Li6ZnCl8 (Fm-3m) / DFT-PBEsol / V/N 17.5 Å^3/atom
Ni₉Pt₂Fe (Cmmm, #65), +1.5% isotropic strain within the (001) plane / DFT-PBE / V/N 12.0 Å^3/atom
Rb4TiPtBr12 (P-3m1), -0.8% biaxial strain in the (0001) plane / CHGNet 0.3.0+D3(BJ) (machine-learned potential) / V/N 30.3 Å^3/atom
α-Sn, under 3 GPa / GFN1-xTB (tight binding) / V/N 32.9 Å^3/atom; vs experimental value: Sn (Fd-3m) at ambient pressure: volume 34.19 Å³/atom (diffraction)
Si (C2/m, #12), +1.6% isotropic strain within the (001) plane / GFN1-xTB (tight binding) / V/N 23.3 Å^3/atom; vs experimental value: unstrained Si (Fd-3m): volume 20.02 Å³/atom (300 K, diffraction)
InAl₃YN₅ (Imm2, #44) / DFT (r2SCAN) / V/N 10.5 Å^3/atom
ordered Sn₀.₂₅Ge₀.₇₅Se (Pm, #6), +1.5% isotropic strain within the (001) plane / DFT (LDA) / V/N 23.3 Å^3/atom
ordered Sn₀.₅Si₀.₅O₂ (Imm2, #44), under 7.5 GPa / PET-MAD-S 1.6 (machine-learned potential) / V/N 16.9 Å^3/atom
GaAl₂In₃P₃As₃ (Cm, #8), uniaxial [001] strain of -1% / DFT-PBE / V/N 25.0 Å^3/atom
Bi₆YNa (P4/mmm, #123), under 6 GPa / PET-OMAD-S (machine-learned potential) / V/N 26.5 Å^3/atom
Al₂Ru (I4/mmm, #139), -1% isotropic strain within the (001) plane / DFT-PBEsol / V/N 13.6 Å^3/atom
tetragonal WSi2 (I4/mmm), -0.5% biaxial strain in the (100) plane / DFT-PBEsol / V/N 13.3 Å^3/atom; vs experimental value: unstrained WSi2 (I4/mmm): volume 13.48 Å³/atom (diffraction)
Au2Cu (P-3m1), +0.75% biaxial strain in the (0001) plane / EAM (force field) / V/N 15.0 Å^3/atom
Mg5S3Se2 (R3m) / DFT (LDA) / V/N 23.8 Å^3/atom
zinc-blende InP (F-43m), -1% biaxial strain in the (001) plane / DFT-PBE / V/N 26.2 Å^3/atom; vs experimental value: unstrained InP (F-43m): volume 25.27 Å³/atom (diffraction)
ZrSi₂O₆ (C222, #21) / DFT-PBE / V/N 17.4 Å^3/atom
Ni₂Pd (Immm, #71), -2% isotropic strain within the (010) plane / MEAM (force field) / V/N 12.3 Å^3/atom
rocksalt TiN (Fm-3m, #225), uniaxial [111] strain of +1.5% / MEAM (force field) / V/N 9.6 Å^3/atom; vs experimental value: unstrained TiN (Fm-3m): volume 9.51 Å³/atom (diffraction)
Sr4ScNbO8 (C2/m) / DFT-PBE / V/N 15.0 Å^3/atom
CdSrBaAs₂ (P3m1, #156) / DFT-PBEsol / V/N 29.9 Å^3/atom
hexagonal GaN, uniaxial [1-100] strain of +1.2% / Stillinger-Weber (force field) / V/N 11.5 Å^3/atom; vs experimental value: unstrained GaN (P63mc): volume 11.52 Å³/atom (diffraction)
Al₄Cu₃Ni₅ (P3m1, #156), under 15 GPa / EAM (force field) / V/N 11.6 Å^3/atom
GaInSc₂O₆ (R3, #146), -2.25% isotropic strain within the (10-10) plane / DFT-PBE / V/N 11.5 Å^3/atom
sudburyite (PdSb) (P6₃/mmc, #194), under 2 GPa / DFT-PBEsol / V/N 19.8 Å^3/atom; vs experimental value: PdSb (P63/mmc) at ambient pressure: volume 20.10 Å³/atom (diffraction)